DFT results

Ti3C [Immm, No. 71]; HSE06 hybrid DFT (remark: doubtful: it includes the strain energy of another functional's geometry); energy of formation: -0.53 eV per atom
CaGeBr4 [C2/m]; rVV10; calculated smallest direct gap: 2.645 eV
Nb2WB6 [R-3m], on the lattice of Mo2WB6; HISS; density of states within about 0.2 eV of the Fermi level: 0.319 states/eV per atom
TeAsI [P6_3mc, No. 186]; MACE-MPA-0+D3(BJ) (machine-learned potential); elastic constant C44: 7.87 GPa; Poisson's ratio (Hill average): 0.303
δ′-Ti2N [I41/amd]; AM05; density of states within about 0.2 eV of the Fermi level: 0.414 states/eV per atom
Cd3ZnO4 [P-43m, No. 215], -0.5% equibiaxial strain in (110); HISS; volume: 14.7 Å³ per atom
TlCu2InCl6 [R-3, No. 148]; r2SCAN meta-GGA (remark: doubtful); hole mass (harmonic mean over directions): 5.202 m_e
Ag2CdSiS4 [Pmn21], +1.6% biaxial strain in the (010) plane; HSE06 hybrid DFT; calculated smallest direct gap: 2.162 eV; energy relative to the unstrained cell: 2.851 meV/atom; mean in-plane stress, positive in tension: 1.278 GPa [measured: unstrained Ag2CdSiS4 (Pmn21): band gap 2.56 eV (powder, diffuse reflectance)]
Ba2Zn3S5 [Cmmm, No. 65]; OFR2; volume: 24.5 Å³ per atom
ZnCdGa4O8 [F-43m, No. 216]; DFT (PBEsol) (remark: doubtful); hole mass (harmonic mean over directions): 1.932 m_e
Ca2BiBr [R-3m, No. 166], [0001] axis strained uniaxially by +1%; r2SCAN+SOC; energy relative to the unstrained cell: 0.293 meV/atom; uniaxial stress, positive in tension: 0.287 GPa
Al4TeSe2S [Pm, No. 6]; PET-MAD-S 1.6+D3(BJ) (machine-learned potential); volume: 25.9 Å³ per atom
CsKLi2ZrSe4 [P2, No. 3]; r2SCAN meta-GGA; volume: 31.0 Å³ per atom
spinel Ni2GeO4; DFT (PBEsol); energy of formation: -1.12 eV per atom
MgRuGa [I4mm, No. 107]; SevenNet-0 (machine-learned potential); volume: 16.2 Å³ per atom
InGaBAlSb4 [Pm]; PET-OMAD-S (machine-learned potential); volume: 27.1 Å³ per atom